## Cd4Se3S [P-43m]
r2SCAN meta-GGA results
V/N: 28.1 A^3/atom

## palladium(II) selenide [P4₂/m]
r2SCAN meta-GGA results
V/N: 20.1 A^3/atom
experiment: PdSe (P42/mbc): volume = 19.50 Å³/atom (153 K, diffraction)

## ordered Ba₀.₅Sr₂.₅Ti₂O₇ [Cmmm]
r2SCAN meta-GGA results
V/N: 13.2 A^3/atom

## Ba3As2Bi [P-62m]
PET-OMAD-S (machine-learned potential) results
V/N: 38.0 A^3/atom

## BiSbSe₃ [Cm]
rev-vdW-DF2 results
V/N: 28.8 A^3/atom

## galena (PbS) [Fm-3m]
SCAN+rVV10 results
V/N: 26.1 A^3/atom
experiment: volume = 25.86 Å³/atom (120 K, diffraction)

## HfPd6In [P4/mmm]
DFT (PBEsol) results
V/N: 15.6 A^3/atom

## ordered Cd₀.₂₅Hg₀.₇₅S₀.₂₅Te₀.₇₅ [Amm2]
Stillinger-Weber (force field) results
V/N: 31.3 A^3/atom

## ScBiS₂ [C2/c]
DFT (PBEsol) results
V/N: 23.9 A^3/atom

## WMo₂Se₆ [Cm]
MACE-MPA-0+D3(BJ) (machine-learned potential) results
V/N: 20.3 A^3/atom

## Mg₂La₃Cd [Amm2]
PET-OMat-S (machine-learned potential) results
V/N: 29.6 A^3/atom

## AgAu₂Sn [Cmc2₁]
PET-OMat-S (machine-learned potential) results
V/N: 20.5 A^3/atom

## In₂SbBi [I4̄2d]
DFT-LDA results
V/N: 35.5 A^3/atom

## Au₅AgZn₄ [P4/mmm]
r2SCAN meta-GGA results
V/N: 16.0 A^3/atom

## nickel [Fm3̄m]
PET-OMat-S (machine-learned potential) results
V/N: 10.8 A^3/atom
experiment: volume = 10.94 Å³/atom (diffraction)

## PtSnTe [Pca2₁]
PET-OMAD-S (machine-learned potential) results
V/N: 22.9 A^3/atom

## NiCu₄ [I4/mmm]
PET-OMat-S (machine-learned potential) results
V/N: 11.5 A^3/atom

## NP-LaPdSn
HSEsol results
V/N: 23.7 A^3/atom

## ordered Mg₀.₂₅Zn₀.₇₅O [I4/mmm]
DFT (PBEsol) results
V/N: 9.6 A^3/atom

## Rh₂Pt₇ [P3̄1m]
PET-MAD-S 1.6 (machine-learned potential) results
V/N: 15.0 A^3/atom

## YB₂C [Pbam]
PET-OMAD-S (machine-learned potential) results
V/N: 10.5 A^3/atom

## Mg5VO6 [C2/m]
r2SCAN meta-GGA results
V/N: 9.4 A^3/atom

## ordered Mo₀.₅W₀.₅Ni₄ [P2/m]
HSE06 hybrid DFT results
remark: doubtful: the cell isn't fully relaxed
V/N: 12.4 A^3/atom

## Sc₂Rh₄TlAl [P4/mmm]
PET-OMAD-S (machine-learned potential) results
V/N: 15.5 A^3/atom

## BaFeNiP₂O₈ [R3]
r2SCAN meta-GGA results
V/N: 12.1 A^3/atom

## Fe₂Co₂PtNi [P3̄m1]
DFT (PBEsol) results
V/N: 11.6 A^3/atom

## LuIrSn [P-62m]
DFT (PBEsol) results
V/N: 19.8 A^3/atom

## Ti₂RhPtAg₂Al₂ [P4̄m2]
r2SCAN+SOC results
V/N: 15.4 A^3/atom

## WSTe [F-43m]
MACE-MPA-0 (machine-learned potential) results
V/N: 22.5 A^3/atom

## Co3Ga2Ge2 [Immm]
r2SCAN meta-GGA results
V/N: 12.9 A^3/atom

## perovskite SmVO₃
CHGNet 0.3.0 (machine-learned potential) results
V/N: 12.1 A^3/atom
experiment: SmVO3 (Pm-3m): volume = 11.77 Å³/atom (diffraction)

## ordered Sn₀.₂₅Ge₀.₇₅SeS [P1]
SevenNet-l3i5+D3(BJ) (machine-learned potential) results
V/N: 25.6 A^3/atom